DFT results

trigonal Ti5Al4ScN10 (P3m1, trigonal), spin-orbit: if heavy; isotropic Eliashberg theory in r2SCAN; isotropic Migdal–Eliashberg critical temperature: 9.2 K
CrB-type YGe (Cmcm, orthorhombic), spin-orbit: if heavy; isotropic Eliashberg theory in r2SCAN; isotropic Migdal–Eliashberg critical temperature: 0.0 K
trigonal Mg4B4O (P-3m1, trigonal), spin-orbit: if heavy; isotropic Eliashberg theory in r2SCAN; isotropic Migdal–Eliashberg critical temperature: 9.2 K
trigonal Tc8Zr3Mg (P3m1, trigonal), spin-orbit: if heavy; isotropic Eliashberg theory in r2SCAN; isotropic Migdal–Eliashberg critical temperature: 12.6 K
tetragonal PdRh3La2Ge4 (P-4m2, tetragonal); isotropic Eliashberg theory in r2SCAN; isotropic Migdal–Eliashberg critical temperature: 6.4 K
tetragonal Al7Ti (P4/mmm, tetragonal), spin-orbit: if heavy; isotropic Eliashberg theory in r2SCAN; isotropic Migdal–Eliashberg critical temperature: 4.0 K
orthorhombic RuB2 (Pmmn, orthorhombic); isotropic Eliashberg theory in PBEsol; isotropic Migdal–Eliashberg critical temperature: 0.5 K [experiment: superconducting temperature 1.5 K (by magnetic susceptibility, on a polycrystal)]
orthorhombic TiGe (Cmcm, orthorhombic), spin-orbit: if heavy; isotropic Eliashberg theory in r2SCAN; isotropic Migdal–Eliashberg critical temperature: 0.0 K